{"formula": "RbCa2TaO5", "sg": "Immm, no. 71", "xc": "DSH", "theoretical smallest direct gap [eV]": 6.423}
{"formula": "NaTlInNbTe4", "sg": "I222", "xc": "hybrid DFT (HSE06)", "theoretical smallest direct gap [eV]": 1.549}
{"formula": "Na2SrOsO6", "sg": "Fm-3m, no. 225", "xc": "DD-RSH-CAM", "theoretical smallest direct gap [eV]": 2.606}
{"formula": "Ir4Bi4TeSe3", "sg": "R3, no. 146", "xc": "HISS", "theoretical smallest direct gap [eV]": 1.833, "hole mass (harmonic mean over directions) [m_e]": 0.274, "shear modulus (Hill average) [GPa]": 87.97, "Young's modulus (Hill average) [GPa]": 217.6, "elastic constant C11 [GPa]": 255.8, "elastic constant C12 [GPa]": 82.37}
{"formula": "Na3Ba2CaP2Sb", "sg": "Amm2, no. 38", "xc": "MGGAC", "theoretical smallest direct gap [eV]": 1.698}
{"formula": "h-BN", "case": "shear strain of +3% between the [0001] and [1-100] directions", "xc": "r2SCAN+rVV10", "theoretical smallest direct gap [eV]": 5.124, "expt.": "BN (hexagonal (layered), P63/mmc): smallest direct gap 6.42 eV (film, 300 K, photocurrent excitation spectroscopy)"}
{"formula": "NaInSe2", "sg": "P-3m1, no. 164", "case": "ε_biax = -3% in the (0001) plane, all other strains zero", "xc": "DFT-PBEsol", "theoretical smallest direct gap [eV]": 1.289}
{"formula": "KNaAu2Te2", "sg": "Amm2, no. 38", "xc": "DD-r2SCANH", "theoretical smallest direct gap [eV]": 3.175}
{"formula": "YGa4ScN6", "sg": "P3m1", "case": "on the lattice of YGa4AlN6", "xc": "GW (G₀W₀@PBE)", "theoretical smallest direct gap [eV]": 3.319}
{"formula": "MgPb2S2Se", "sg": "I4/mmm, no. 139", "case": "under 8 GPa", "xc": "hybrid DFT (HSE06)", "theoretical smallest direct gap [eV]": 1.429}
{"formula": "BaWS4", "sg": "I41/a", "xc": "hybrid DFT (HSE06)", "theoretical smallest direct gap [eV]": 2.407}
{"formula": "Li2CaOS", "sg": "P4/mmm", "xc": "MS-PBEl", "theoretical smallest direct gap [eV]": 3.520}
{"formula": "Al4As3Sb", "sg": "Pmm2", "case": "+0.5% biaxial strain in the (001) plane", "xc": "DFT (LDA)", "theoretical smallest direct gap [eV]": 0.796}
{"formula": "SiSSe", "sg": "Ima2", "xc": "B1WC", "theoretical smallest direct gap [eV]": 3.840}
{"formula": "Zn2CdHgS3Se", "sg": "Pm", "case": "-2.4% biaxial strain in the (001) plane", "xc": "RS-DDH", "theoretical smallest direct gap [eV]": 1.620}
{"formula": "CdHg2Zn2Se5", "sg": "R3m, no. 160", "case": "+1.2% (0001) biaxial strain", "xc": "hybrid DFT (HSE06)", "theoretical smallest direct gap [eV]": 0.803}